DFT results

Au-Cu-In compound AuCu3In2 (space group No. 187) by revPBE -> density of electronic states g(E) within roughly 0.2 eV on either side of the Fermi level 0.211 states/eV per atom
molybdenum phosphide (MoP) (space group No. 109), on the lattice of TaP by PBE -> density of electronic states g(E) within roughly 0.2 eV on either side of the Fermi level 0.655 states/eV per atom, average Fermi velocity 3.775 10⁵ m/s
cobalt nickel oxide (CoNiO4), 2D sheet, +2% uniaxial strain along a shortest lattice vector by PBEsol -> density of electronic states g(E) within roughly 0.2 eV on either side of the Fermi level 0.438 states/eV per atom, spin polarisation of the electronic states near the Fermi level -91.27 %, highest spin moment of any atom 0.728 μ_B, strain energy per atom 3.937 meV atom⁻¹, uniaxial stress as force per unit width (positive for tension) 2.766 N/m
FeCo2Pd (space group P4/mmm) by LDA -> density of electronic states g(E) within roughly 0.2 eV on either side of the Fermi level 1.006 states/eV per atom, average Fermi velocity 2.902 10⁵ m/s, spin polarisation of the electronic states near the Fermi level -47.16 %, highest spin moment of any atom 2.581 μ_B
niobium germanide (Nb3Ge) (space group No. 221) by PBE (remark: doubtful: the k-mesh, or the interpolation on it, may be too coarse) -> density of electronic states g(E) within roughly 0.2 eV on either side of the Fermi level 0.926 states/eV per atom, average Fermi velocity 3.246 10⁵ m/s
lanthanum palladium germanide (LaPd2Ge2) (space group No. 139), +3% uniaxial strain along [100], other dimensions held by PBEsol -> density of electronic states g(E) within roughly 0.2 eV on either side of the Fermi level 0.568 states/eV per atom, strain energy per atom 8.405 meV atom⁻¹, uniaxial stress (tension positive) 4.881 GPa
titanium chromium phosphide (TiCrP) (space group No. 189), at 10 GPa by rSCAN -> density of electronic states g(E) within roughly 0.2 eV on either side of the Fermi level 0.463 states/eV per atom
rutile WO2 (space group No. 136) by LDA -> density of electronic states g(E) within roughly 0.2 eV on either side of the Fermi level 0.267 states/eV per atom
Ba2VRuO6 (space group P4/mmm), +2.4% shear strain between [100] and [001] by PBE -> density of electronic states g(E) within roughly 0.2 eV on either side of the Fermi level 0.340 states/eV per atom, highest spin moment of any atom 0.750 μ_B, strain energy per atom 2.320 meV atom⁻¹, shear stress σs 2.418 GPa
rhombohedral Sb, +1% uniaxial strain along [11-20] by PBE (remark: doubtful) -> density of electronic states g(E) within roughly 0.2 eV on either side of the Fermi level 0.059 states/eV per atom
TiSnTe4 (space group P2/m), -1% uniaxial strain along [010] by vdW-DF-cx -> density of electronic states g(E) within roughly 0.2 eV on either side of the Fermi level 0.533 states/eV per atom
GeSiAs2Cl2 (space group No. 25) by PBE+D3(BJ) (remark: doubtful) -> density of electronic states g(E) within roughly 0.2 eV on either side of the Fermi level 0.473 states/eV per atom
face-centered cubic Li by r2SCAN+rVV10 -> density of electronic states g(E) within roughly 0.2 eV on either side of the Fermi level 0.458 states/eV per atom, average Fermi velocity 8.767 10⁵ m/s, Drude plasma energy ħω_p averaged over directions 6.901 eV, ⟨ρλ⟩ (orientational average) 9.578 10⁻¹⁶ Ω m²; vs lab value: Li (Im-3m): plasma energy = 6.4 eV (by fitting optical data)
VInAs (space group C2) by PBE -> density of electronic states g(E) within roughly 0.2 eV on either side of the Fermi level 0.612 states/eV per atom
WNi3GeSi3 (space group No. 6) by PBEsol -> density of electronic states g(E) within roughly 0.2 eV on either side of the Fermi level 0.407 states/eV per atom
zirconium titanium silicide (ZrTi3Si4) (space group No. 47) by PBEsol -> density of electronic states g(E) within roughly 0.2 eV on either side of the Fermi level 0.534 states/eV per atom